Computed values

crystal	space group	case	method	result	experiment
(10-14) Ti3TaCo8 surface	R3m	-	DFT-r2SCAN	surface energy σ 2.6 J/m2	-
beryllium phosphorus nitride (BeP2N4)	R-3	-	DFT-HSE06	calculated lowest direct bandgap 5.91 eV; density 3.27 g/cc; energy relative to competing phases -102 meV/atom	-
strontium pyroniobate (Sr2Nb2O7)	C2/m	-	DFT-r2SCAN	mean atomic volume 18 Å3/atom	Sr2Nb2O7 (Cmc21): volume 13.58 Å³/atom (diffraction)
tin sesquioxide (Sn2O3)	R-3	-	DFT-HSE06	mean atomic volume 19 Å3/atom	-
MnSb4O12	P1	-	r²SCAN+U	net magnetization 0.0 μB per atom	-
Ga4Sb2O9	Pbam	-	Boltzmann equation in r²SCAN	ratio of coherence conductivity κc to total lattice thermal conductivity κL at 300 K (BTE with the r2SCAN functional) 11.70 %; r2SCAN Boltzmann-transport lattice thermal conductivity anisotropy (highest/lowest direction) at 300 K 1.35; smallest principal value of the lattice thermal conductivity tensor at 300 K calculated with the r²SCAN functional 3.59 W/m-K; average frequency-normalised phonon linewidth at 300 K (Boltzmann transport, r2SCAN) 3.47 %; average κL at 300 K (BTE, r2SCAN) 4.29 W/m-K	-
rocksalt calcium telluride	-	no spin	DFT-r2SCAN	heat of formation -1.9 eV/atom	CaTe (B1, Fm-3m): formation enthalpy -1.366 eV/atom (298.15 K)
Ag6(TeO6)(O2)	P-1	-	r²SCANh	mean atomic volume 15 Å3/atom	-
Y3PdAl3Si2	P-62m	-	DFT-r2SCAN	net magnetization 0.0 μB per atom	-
Fe5Co4Ge	R-3m	-	DFT-r2SCAN	largest atomic magnetic moment 2.98 μB; saturation magnetization 2.04 T; magnitude of the spin polarisation of the Fermi-level density of states 41 %; energetic preference for ferromagnetism over the lowest-lying alternative ordering 51 meV per magnetic atom	-
(130) SrPd4As2 surface	Cmmm	-	DFT-r2SCAN	vacuum work function 3.9 eV	-
TiSi2O6	C2	-	DFT-r2SCAN	heat of formation -3.1 eV/atom	-